Formula	Space group	Case	Theory	Remark	Result	measured
manganese(II) telluride	Cmc21	-0.75% uniaxial strain along [010]	HSEsol	-	highest spin magnetic moment among all atomic sites 4.388 μ_B	unstrained MnTe (NiAs type, P63/mmc): ordered moment = 5 μB (for Mn)
K6TiCr2F18	P321	-	PBE+U	-	highest spin magnetic moment among all atomic sites 2.000 μ_B	-
As2CoAlO6	Pmm2	-	rev-vdW-DF2	-	highest spin magnetic moment among all atomic sites 2.760 μ_B	-
MnAs3O9	P-1	-	PBE+U	-	highest spin magnetic moment among all atomic sites 3.870 μ_B	-
WVSeTe3	P3m1	+1.2% biaxial strain in the (0001) plane	LDA	-	highest spin magnetic moment among all atomic sites 0.656 μ_B	-
LiVF3	R-3	-0.5% biaxial strain in the (0001) plane	WC	-	highest spin magnetic moment among all atomic sites 2.224 μ_B	-
B2 cobalt monosilicide	-	on the lattice of CoAl	PBEsol	-	highest spin magnetic moment among all atomic sites 0.599 μ_B; shear modulus (VRH average) 15.48 GPa; polycrystalline Young's modulus (Hill) 44.94 GPa; Poisson's ratio (Hill) 0.452	-
Mn2HgF6	P42/mnm	-	r2SCAN	-	highest spin magnetic moment among all atomic sites 4.610 μ_B	-
bismuth chromite	P4mm	-	PBEsol	not the ground state	highest spin magnetic moment among all atomic sites 2.711 μ_B	BiCrO3 (C2/c): ordered moment = 2.55 μB (for Cr, by neutron diffraction)
BaSrTbTaO6	F-43m	-	HSE06	-	highest spin magnetic moment among all atomic sites 5.874 μ_B	-
CaFeF4	I4/mcm	+1.2% biaxial strain in the (001) plane	PBEsol	-	highest spin magnetic moment among all atomic sites 3.641 μ_B; ΔE vs. the undeformed cell 1.048 meV/atom; average in-plane stress (tensile positive) 1.613 GPa	-
MgFeO2	C2/m	-	PBEsol	not the ground state	highest spin magnetic moment among all atomic sites 3.488 μ_B	-